Task: estimate the r²SCAN result for Au2MgSiTe4 (I-4) (remark: without LO-TO splitting).
Answer: highest optical phonon frequency at Γ 329 cm⁻¹

Task: estimate the MACE-MPA-0 (machine-learned potential) result for the Nb-Pd compound Nb2Pd3 (Immm) (uniaxially strained by +1.5% along [010]) (remark: without LO-TO splitting).
Answer: highest optical phonon frequency at Γ 179 cm⁻¹

Task: estimate the GGA-PBEsol result for the Sc-Pd-Al compound Sc2PdAl3 (R-3m) (remark: without LO-TO splitting).
Answer: highest optical phonon frequency at Γ 443 cm⁻¹

Q: What does SevenNet-0 (machine-learned potential) give for the Ta-Cr-Ir compound Ta2CrIr (P4/mmm) (remark: without LO-TO splitting)?
A: The highest optical phonon frequency at Γ is 193 cm⁻¹.

Task: estimate the GGA-PBEsol result for Ga5AsSb4 (R3m) (remark: without LO-TO splitting).
Answer: highest optical phonon frequency at Γ 247 cm⁻¹

Q: What does HSE06 give for BaPbSO6 (P312) (remark: without LO-TO splitting)?
A: The highest optical phonon frequency at Γ is 744 cm⁻¹.

Task: estimate the r²SCAN result for the Ti-Sn compound Ti3Sn (Pm-3m) (remark: without LO-TO splitting).
Answer: highest optical phonon frequency at Γ 249 cm⁻¹

Task: estimate the GGA-PBEsol result for PdPtGeSi (Pmc21) (remark: without LO-TO splitting).
Answer: highest optical phonon frequency at Γ 371 cm⁻¹

Q: What does SevenNet-l3i5 (machine-learned potential) give for AgPbTeF (P4/nmm) (remark: without LO-TO splitting)?
A: The highest optical phonon frequency at Γ is 195 cm⁻¹.

Task: estimate the r²SCAN result for the Nb-Pt compound NbPt2 (Immm) ((001) plane strained biaxially by -0.8%) (remark: without LO-TO splitting).
Answer: highest optical phonon frequency at Γ 201 cm⁻¹

Q: What does MACE-MPA-0 (machine-learned potential) give for the tantalum molybdenum nitride TaMo2N (C2/m) (at the lattice parameters of TaV2N) (remark: without LO-TO splitting)?
A: The highest optical phonon frequency at Γ is 731 cm⁻¹.

Q: What does HSE06+D3(BJ) give for the zirconium molybdenum sulfide ZrMo2S8 (C2/m) (remark: without LO-TO splitting)?
A: The highest optical phonon frequency at Γ is 512 cm⁻¹.

Task: estimate the HSE06 result for the lithium lanthanum indium oxide Li2LaInO4 (I-42m) (remark: without LO-TO splitting).
Answer: highest optical phonon frequency at Γ 556 cm⁻¹

Q: What does revPBE0 give for Cd4Zn2SeS3Te2 (C2) ((001) plane strained biaxially by -4.5%) (remark: without LO-TO splitting)?
A: The highest optical phonon frequency at Γ is 293 cm⁻¹.

Task: estimate the PET-MAD-S 1.6 (machine-learned potential) result for ZrTiV2Si2 (P4mm) (on the lattice of ZrTiTa2Si2) (remark: without LO-TO splitting).
Answer: highest optical phonon frequency at Γ 351 cm⁻¹

Task: estimate the GGA-PBEsol result for HfNbMoN3 (P312) (remark: without LO-TO splitting).
Answer: highest optical phonon frequency at Γ 597 cm⁻¹

Task: estimate the PET-OMat-S (machine-learned potential) result for ferroelectric LN (R3c) ((11-20) plane strained biaxially by -1%) (remark: without LO-TO splitting).
Answer: highest optical phonon frequency at Γ 857 cm⁻¹
In the lab, unstrained LiNbO3 (R-3) shows a highest zone-centre phonon of 738 cm⁻¹ (powder, Raman scattering).

Task: estimate the HSE06 result for NbTaW (Imma) (remark: without LO-TO splitting).
Answer: highest optical phonon frequency at Γ 293 cm⁻¹

Q: What does r²SCAN give for Ag4Zn2Si2Se3S5 (P1) (+4.5% [100] uniaxial strain, lateral dimensions fixed) (remark: without LO-TO splitting)?
A: The highest optical phonon frequency at Γ is 486 cm⁻¹.

Task: estimate the MACE-MPA-0 (machine-learned potential) result for chromium tetraboride (CrB4) (Immm) (uniaxially strained by +1.6% along [100]) (remark: without LO-TO splitting).
Answer: highest optical phonon frequency at Γ 876 cm⁻¹

Q: What does r²SCAN+D3(BJ) give for the silver zinc chloride AgZnCl3 (Cmc21) (remark: without LO-TO splitting)?
A: The highest optical phonon frequency at Γ is 319 cm⁻¹.

Task: estimate the MACE-MPA-0 (machine-learned potential) result for CuCrSe2 (R3m) (at 15 GPa) (remark: without LO-TO splitting).
Answer: highest optical phonon frequency at Γ 314 cm⁻¹

Task: estimate the PET-OMat-S (machine-learned potential) result for the hafnium nickel arsenide HfNiAs (P63/mmc) (remark: without LO-TO splitting).
Answer: highest optical phonon frequency at Γ 331 cm⁻¹

Task: estimate the HSE06 result for the Ti-Ta compound TiTa4 (R-3m) ((0001) plane strained biaxially by -2.4%) (remark: without LO-TO splitting).
Answer: highest optical phonon frequency at Γ 186 cm⁻¹

Q: What does GGA-PBEsol give for the calcium gold oxide CaAuO2 (C2/m) (remark: without LO-TO splitting)?
A: The highest optical phonon frequency at Γ is 588 cm⁻¹.

Task: estimate the SevenNet-0 (machine-learned potential) result for Bi2S3 (R-3c) (+1.6% uniaxial strain along [0001], other dimensions held) (remark: without LO-TO splitting).
Answer: highest optical phonon frequency at Γ 286 cm⁻¹

Q: What does r²SCAN give for the magnesium beryllium mercury sulfide MgBeHg2S4 (I-42m) (remark: without LO-TO splitting)?
A: The highest optical phonon frequency at Γ is 478 cm⁻¹.

Q: What does GGA-PBEsol give for the zirconium hafnium oxide Zr3HfO8 (I-42m) (remark: without LO-TO splitting)?
A: The highest optical phonon frequency at Γ is 691 cm⁻¹.

Task: estimate the PET-MAD-S 1.6 (machine-learned potential) result for the yttrium lutetium vanadium selenide YLuV2Se8 (I-4) (remark: without LO-TO splitting).
Answer: highest optical phonon frequency at Γ 344 cm⁻¹

Task: estimate the r²SCAN result for the scandium aluminum nitride ScAlN2 (R3m) (+3% (0001) biaxial strain, out-of-plane dimension fixed) (remark: without LO-TO splitting).
Answer: highest optical phonon frequency at Γ 666 cm⁻¹

Q: What does SOGGA give for the Fe-Pt-In compound FePt2In (P4/mmm) (remark: not the ground state; without LO-TO splitting)?
A: The highest optical phonon frequency at Γ is 250 cm⁻¹.

Task: estimate the GGA-PBEsol result for the Ca-Rh-Ag compound Ca2Rh2Ag (Immm) (remark: without LO-TO splitting).
Answer: highest optical phonon frequency at Γ 233 cm⁻¹